First-principles data

## HfZr3O8 in Amm2, +2.25% uniaxial strain along [010]
DFT-PBE results
remark: doubtful
hole mass (harmonic mean over directions): 1.335 m_e

## tin germanide SnGe13 in No. 8
GFN1-xTB (tight binding) results
bulk modulus: 69 GPa

## Ge2SeTe in No. 8, (010) plane strained biaxially by +2%, remaining dimensions unchanged
GLLB-SC results
mean electron mass: 0.27 electron masses

## wurtzite AlSb
PET-MAD-S 1.6 (machine-learned potential) results
remark: without LO-TO splitting
top optical phonon: 328 cm⁻¹
measured: AlSb (F-43m): highest zone-centre phonon = 319 cm⁻¹ (infrared reststrahlen reflectivity)

## Cd2HgZnS4 in P3m1, P3m1 order with 20% unlike pairs
DFT-PBEsol results
lattice constant a: 4.044 Å
lattice constant c: 13.29 Å
density: 5.460 g/cm³
mean distance to the nearest neighbour: 2.450 Å

## barium indium oxide Ba3In2O6 in No. 139
MACE-MPA-0 (machine-learned potential) results
volume: 18.1 Å³ per atom
measured: volume = 17.33 Å³/atom (diffraction)

## iron gallium oxide Fe2GaO4 in No. 74, (100) biaxial strain, ε = -1%
WC results
largest spin moment on one atom: 3.619 μB

## Al3PAs2 in No. 156, pressure: 1 GPa
GW (G₀W₀@LDA) results
theoretical smallest direct gap: 2.655 eV

## CoPtSi2 in P21
r2SCAN+rVV10 results
remark: doubtful: it includes the strain energy of another functional's geometry
energy of formation: -0.36 eV per atom

## GeBi2Ga2Te7 in P-3m1
hybrid DFT (HSE06) results
theoretical band gap: 0.00 eV

## GdGa3O6 in C2/m
DFT-PBE results
lowest optical phonon at the zone centre (negative if imaginary): 66.79 cm⁻¹

## YbNiSb half-Heusler
DFT-PBEsol results
elastic constant C44: 25.79 GPa
Poisson's ratio (Hill average): 0.294
longitudinal speed of sound in a polycrystal: 3.718 km/s
transverse speed of sound in a polycrystal: 2.010 km/s
elastic Debye temperature: 244.1 K

## zirconium titanium silicide ZrTi3Si4 in No. 9
DFT-PBEsol results
density of states within about 0.4 eV of the Fermi level: 0.410 states/eV per atom

## Si4GeSn3 in No. 35, (001) biaxial strain, ε = +1.6%
PET-OMAD-S (machine-learned potential) results
energy relative to the unstrained cell: 3.546 meV/atom
mean in-plane stress, positive in tension: 1.352 GPa

## NbSi6C7 in No. 160
SevenNet-0 (machine-learned potential) results
remark: without LO-TO splitting
top optical phonon: 837 cm⁻¹

## calcium cadmium oxide CaCdO2 in No. 123, (001) biaxial strain, ε = +3.6%
PET-OMAD-S (machine-learned potential) results
lowest optical phonon at the zone centre (negative if imaginary): 115.9 cm⁻¹